Compound & Symmetry & System & Theory & Remark & Volume [Å³ per atom] & experiment \\
\hline
CdAl4As4S & R3m & +1% biaxial strain in the (10-10) plane & r²SCAN & - & 23.6 & - \\
Ca2ReNi2 & C2/m, #12 & - & HSE06 & - & 19.2 & - \\
HfTaF6 & Fm-3m, #225 & - & LDA & doubtful: a missing or small moment may come from starting with too little spin, or none & 16.7 & - \\
NaCl-type stannous selenide & - & -4.5% [111] uniaxial strain & PET-OMat-S (machine-learned potential) & - & 27.4 & unstrained SnSe (Fm-3m): volume = 27.27 Å³/atom (diffraction) \\
Y2BiO2 & I4/mmm & +3% uniaxial strain along [100] & r²SCAN & doubtful: the k-mesh, or the interpolation on it, may be too coarse & 20.4 & - \\
Mo3S3Se2Te & P3m1, #156 & +1.6% [1-100] uniaxial strain & rVV10 & - & 20.8 & - \\
Ac2Lu2Te5S & Cm & - & HSE06 & - & 32.9 & - \\
Sr2PdPtAg2Ge4 & C222, #21 & - & PBEsol & - & 20.1 & - \\
zinc-blende SiGe & F-43m, #216 & - & MS2 & - & 21.4 & - \\
Li2AcBS4 & I-42m & - & PET-OMat-S+D3(BJ) (machine-learned potential) & - & 18.0 & - \\
LaFe2C2 & I4/mmm, #139 & (001) in-plane biaxial strain of +4.5% & LDA & - & 12.5 & - \\
Hf3TaO & Pm-3m, #221 & - & AM05 & - & 16.9 & - \\